| Compound | Space group | Case | measured | Functional | Remark | Formation energy [eV/atom] |
|---|---|---|---|---|---|---|
| ordered Sn<sub>0.75</sub>Si<sub>0.25</sub>O<sub>2</sub> | P3m1 | - | - | DFT-PBE | doubtful | -1.5 |
| CdMg<sub>3</sub>S<sub>2</sub>Se<sub>2</sub> | P3m1 | - | - | DFT-PBEsol | - | -1.1 |
| WSiC<sub>2</sub> | P-4m2 | - | - | DFT-PBEsol | - | 0.5 |
| MoSn2 | P6222 | - | - | DFT (LDA) | - | 0.2 |
| NdFeGaAl<sub>3</sub> | Pmma | - | - | DFT-PBE | - | -0.4 |
| CrFeNi<sub>2</sub> | P4mm | - | - | DFT (r2SCAN) | doubtful | 0.1 |
| Y<sub>4</sub>Se<sub>3</sub> | R-3m | - | - | PET-OMAD-S (machine-learned potential) | - | -1.6 |
| CdZn<sub>5</sub>S<sub>6</sub> | P3m1 | - | - | DFT-PBE | - | -0.8 |
| Fe<sub>2</sub>CoB | I-4 | - | - | DFT-PBE | - | -0.2 |
| K<sub>6</sub>ZnS<sub>4</sub> | P6<sub>3</sub>mc | - | - | DFT (LDA) | doubtful: it includes the strain energy of another functional's geometry | -1.2 |
| Hf<sub>2</sub>GeSiO<sub>8</sub> | Cmmm | - | - | DFT-PBEsol | - | -2.9 |
| WN | F-43m | - | WN (phase not stated): formation enthalpy -24 kJ/mol | DFT-PBEsol | - | 0.1 |
| YAg<sub>3</sub>C | Pm-3m | - | - | MACE-MPA-0 (machine-learned potential) | - | 0.6 |
| austenitic Ni<sub>2</sub>MnGa | - | - | formation enthalpy -119 kJ/mol (give or take 0.04, by high-temperature direct reaction calorimetry) | PET-OMat-S (machine-learned potential) | - | -0.3 |
| Li<sub>2</sub>Gd<sub>2</sub>Si<sub>3</sub> | Cmcm | - | - | PBE+U | - | -0.6 |
| InAl<sub>2</sub>PAs<sub>2</sub> | Imm2 | - | - | DFT-PBE | - | -0.4 |
| PbZnTe2 | R-3m | - | - | DFT-PBEsol | - | -0.2 |
| Hg2AsBr | R3m | - | - | PET-OMat-S (machine-learned potential) | - | -0.2 |
| Mn2Fe3Ni7 | Fmmm | - | - | PET-OMat-S (machine-learned potential) | - | 0.0 |
| TaZrTiS<sub>6</sub> | - | 2D form | - | DFT (r2SCAN) | doubtful: it includes the strain energy of another functional's geometry | -1.5 |
| CaMgAsCl | Pmm2 | - | - | DFT (r2SCAN) | - | -1.5 |
| NaSb | Fm-3m | - | NaSb (P21/c): formation enthalpy -62.75 kJ/mol (298.15 K, National Bureau of Standards selected value) | DFT-PBEsol | - | 0.3 |
| La5LuO9 | P3m1 | - | - | MACE-MPA-0+D3(BJ) (machine-learned potential) | - | -3.7 |
| PbZnH4 | P4/mmm | - | - | DFT-PBEsol | doubtful: it relaxed to a cell whose proportions differ from the given one's by over 8% | 0.4 |
| Cs<sub>2</sub>K<sub>2</sub>Mn<sub>3</sub>O<sub>6</sub> | C2/m | - | - | PBE+U | - | -1.8 |
| LiScAlNbO<sub>6</sub> | Pm | - | - | MACE-MPA-0+D3(BJ) (machine-learned potential) | - | -3.0 |
| Zr<sub>2</sub>MoN<sub>3</sub> | P-3m1 | - | - | DFT-PBE | doubtful: it includes the strain energy of another functional's geometry | -1.4 |
| Hf<sub>2</sub>ZrTiO<sub>8</sub> | P-4m2 | - | - | MACE-MPA-0 (machine-learned potential) | - | -3.4 |
| ZrTaSi<sub>2</sub> | P4/mmm | - | - | DFT-PBEsol | - | -0.4 |
| ordered SnS<sub>0.8</sub>Se<sub>0.2</sub> | C2/m | - | - | DFT-PBE | - | -0.4 |
| W<sub>2</sub>CoAg | Pmmm | - | - | DFT-PBEsol | doubtful: it includes the strain energy of another functional's geometry | 0.4 |
| RbScH<sub>4</sub> | I-4m2 | - | - | DFT-PBEsol | - | -0.2 |